DFT results

When an Au-for-Mg substitution (AuMg) in La2MgSiO6 in I4/m, #87 (1-in-4 replacement) is calculated with MGGAC, the net spin moment of the cell is 1.01 μB and the largest spin moment on one atom is 0.586 μB.
We ran PET-OMAD-S (machine-learned potential) on a (001)-oriented surface of Pt3Ge2Si2 in C2/m, #12 (slab thickness = 10.0 Å) and found that its surface energy is 1.28 J/m2.
When an Ag-for-Cu substitution (AgCu) in Cu2UAs2 in P-3m1, #164 (1-in-12 replacement) is calculated with DFT (r2SCAN) (remark: doubtful: the cell isn't fully relaxed), the density of states within about 0.4 eV of the Fermi level is 0.592 states/eV per atom, the spin polarisation near the Fermi level is 59.06 %, the net spin moment of the cell is 12.33 μB and the largest spin moment on one atom is 2.078 μB.
When a (11-20)-oriented surface of GaRhSr2 in R3m, #160 (slab thickness = 6.4 Å) is calculated with DFT (r2SCAN), the surface energy is 0.73 J/m2.
When the (10-10) surface of Y3Pd2Ga3Ge in P-62m (19.1 Å film) is calculated with SCAN+rVV10, the density of states within about 0.2 eV of the Fermi level is 0.425 states/eV per atom.
We ran PET-OMAD-S (machine-learned potential) on Au2Nb3 in I4/mmm, #139 and found that its volume is 17.2 Å³/atom. As measured, it has a volume of 17.34 Å³/atom (diffraction).
When a Mg-for-Bi substitution (MgBi) (5-fold site) in UBi2 (uranium dibismuthide) in P4/nmm, #129 (25% Mg substitution) is calculated with hybrid DFT (HSE06) (remark: not the ground state), the density of states within about 0.4 eV of the Fermi level is 0.569 states/eV per atom, the spin polarisation near the Fermi level is 51.62 %, the net spin moment of the cell is 5.98 μB and the largest spin moment on one atom is 2.801 μB.
We ran DFT (LDA) on Ru6GaGe in P-6m2 (remark: doubtful: the average over energy may be far from the value at the Fermi level itself, and can even change the other way) and found that its density of states within about 0.4 eV of the Fermi level is 1.284 states/eV per atom.
When GaAlPt3Ag in Pmc21, #26 is calculated with MS-B86bl (remark: doubtful: it includes the strain energy of another functional's geometry), the formation energy is -0.56 eV/atom.
When a La-for-Ca substitution (LaCa) in TaCaSr2O6 in P21/c, #14 (1-in-4 replacement) is calculated with vdW-DF-cx (remark: doubtful: it includes the strain energy of another functional's geometry), the substitution energy is -2.71 eV.
When a neutral O interstitial in Ti3GeO8 in P-4m2 (48-atom cell, from the pure elements) is calculated with DFT (r2SCAN), the formation energy is 1.30 eV.
When a neutral Mg-on-La antisite (MgLa) in LaMg8Ca3 in R3m, #160 (48-atom cell, chemical potentials of the pure elements) is calculated with DFT (r2SCAN), the formation energy is 0.69 eV.
When a (010)-oriented surface of SnMgPAs in Cc, #9 (slab thickness = 4.2 Å) is calculated with DFT (r2SCAN), the surface energy is 0.62 J/m2.
We ran DFT (r2SCAN) on the neutral N self-interstitial (N_i) in cubic boron nitride (supercell size: 54 atoms) and found that its largest shift of a host atom is 0.619 Å.
We ran MACE-MPA-0 (machine-learned potential) on a neutral Sc vacancy defect (VSc) in Rh3ScB2 in P6/mmm, #191 (36-atom cell, chemical potentials of the pure elements) and found that its formation energy is 3.13 eV.
We ran BEEF-vdW on Sb substituting for Ge in Sr3Ga2GeSi in C2 (1 in 5) (remark: doubtful: it includes the strain energy of another functional's geometry) and found that its substitution energy is -0.32 eV.
When a (010)-oriented surface of Na2CN2 (sodium cyanamide) in C2/m, #12 (slab thickness = 14.8 Å) is calculated with DFT (PBEsol), the electron affinity is 1.44 eV.
When the (010) surface of Sc6GeS5 in C2/m (5.5 Å film) is calculated with HSE12s, the work function is 2.63 eV.
When a (001)-oriented surface of Cu5Pt4 in I4/mmm, #139 (slab thickness = 7.6 Å) is calculated with DFT (PBEsol), the density of states within about 0.2 eV of the Fermi level is 0.948 states/eV per atom.
We ran DFT (PBEsol) on a neutral Cs vacancy defect (VCs) in MgCs2H4 in I4/mmm, #139 (supercell size: 63 atoms) and found that its computed widest gap near the Fermi level is 2.942 eV and its computed gap between filled and empty levels is 0.000 eV.
We ran hybrid DFT (HSE06) on the (110) surface of InSn2Te4 in I-42d (11.1 Å film) (remark: doubtful) and found that its work function is 4.60 eV.
When a (010)-oriented surface of Hf6CN5 in Cmmm, #65 (slab thickness = 6.8 Å) is calculated with r2SCAN+rVV10+SOC (remark: doubtful), the work function is 2.17 eV.
We ran MS-PBEl on RuZr4 in R-3m, #166 (remark: doubtful: it includes the strain energy of another functional's geometry) and found that its formation energy is -0.25 eV/atom.
We ran DFT (PBEsol) on a (10-10)-oriented surface of Zn3PtSc3Si2 in P-62m, #189 (slab thickness = 5.6 Å) and found that its work function is 3.56 eV.
We ran DFT (PBEsol) on V3C2 in Cmcm, #63 and found that its density of states within about 0.2 eV of the Fermi level is 0.482 states/eV per atom, its shear modulus (Hill average) is 179.3 GPa, its Young's modulus (Hill average) is 447.4 GPa, its Poisson's ratio (Hill average) is 0.247, its longitudinal speed of sound in a polycrystal is 9.304 km/s and its transverse speed of sound in a polycrystal is 5.390 km/s.
We ran hybrid DFT (HSE06) on a neutral Sb-on-Se antisite (SbSe) (next to 3 Cu) in SnCuSbSe3 in P21/m, #11 (supercell size: 24 atoms) and found that its computed gap between filled and empty levels is 0.000 eV.
When a Ta-for-Nb substitution (TaNb) (site 2 of 2) in Mo3Nb2HfN6 in P312, #149 (1-in-6 replacement) is calculated with MS1, the density of states within about 0.4 eV of the Fermi level is 0.362 states/eV per atom.
When a (11-20)-oriented surface of ordered YTe0.5S0.5 in P63/mmc, #194 (slab thickness = 4.0 Å) is calculated with DFT (r2SCAN), the work function is 3.55 eV.
When Zr3N2 in Immm, #71 is calculated with DFT (PBEsol), the bulk modulus is 195 GPa.
When ZnPdLa in P31m, #157 is calculated with HISS, the density of states within about 0.4 eV of the Fermi level is 0.552 states/eV per atom.
When Ag3HfF7 in Cm is calculated with SevenNet-l3i5 (machine-learned potential), the shear modulus (Hill average) is 6.48 GPa, the Young's modulus (Hill average) is 17.93 GPa and the Poisson's ratio (Hill average) is 0.383.
When a (001)-oriented surface of CuTa in P4/nmm, #129 (slab thickness = 15.1 Å) is calculated with r2SCAN+SOC, the density of states within about 0.2 eV of the Fermi level is 1.009 states/eV per atom.